{"formula": "C₁₆H₈N₂", "sg": "P-1, #2", "case": "external pressure of 2 GPa", "measured": "C16H8N2 (P-1) at ambient pressure: volume 10.40 Å³/atom (293 K, diffraction)", "xc": "PET-OMat-S+D3(BJ) (machine-learned potential)", "volume per atom [Å³ per atom]": 9.1}
{"formula": "SeO3", "sg": "P6322", "measured": "SeO3 (P-421c): volume 15.32 Å³/atom (diffraction)", "xc": "DFT (r2SCAN)", "volume per atom [Å³ per atom]": 9.2}
{"formula": "K2Li2SrP2", "sg": "R-3m", "xc": "PET-MAD-S 1.6 (machine-learned potential)", "volume per atom [Å³ per atom]": 31.7}
{"formula": "Ti₂In", "sg": "Cmcm, #63", "xc": "DFT (r2SCAN)", "volume per atom [Å³ per atom]": 18.4}
{"formula": "ZrTi₃Co₂Ni₂Ge₄", "sg": "Pm, #6", "case": "external pressure of 6 GPa", "xc": "r²SCAN+rVV10", "volume per atom [Å³ per atom]": 13.5}
{"formula": "FeIr₈", "sg": "I4/mmm, #139", "xc": "SevenNet-0 (machine-learned potential)", "volume per atom [Å³ per atom]": 14.1}
{"formula": "Y₆As₂P₃Te", "sg": "C2/m, #12", "xc": "DFT (PBEsol)", "volume per atom [Å³ per atom]": 23.5}
{"formula": "Hf₄Fe₃Co", "sg": "P4/mmm, #123", "xc": "HSE12s", "remark": "doubtful", "volume per atom [Å³ per atom]": 17.7}
{"formula": "Sc₇BiO₄Se₈", "sg": "I4mm, #107", "xc": "SevenNet-l3i5 (machine-learned potential)", "volume per atom [Å³ per atom]": 20.0}
{"formula": "VFe2Al", "sg": "Fm-3m", "case": "+0.5% biaxial strain in the (001) plane", "xc": "DFT (PBEsol)", "volume per atom [Å³ per atom]": 11.3}
{"formula": "HfZrAg8", "sg": "C2/m", "case": "+2.4% uniaxial strain along [100]", "xc": "PET-OMAD-S (machine-learned potential)", "volume per atom [Å³ per atom]": 17.6}
{"formula": "zinc diarsenide", "sg": "Pna2₁, #33", "measured": "ZnAs2 (P21/c): volume 23.29 Å³/atom (diffraction)", "xc": "DFT (PBEsol)", "volume per atom [Å³ per atom]": 23.1}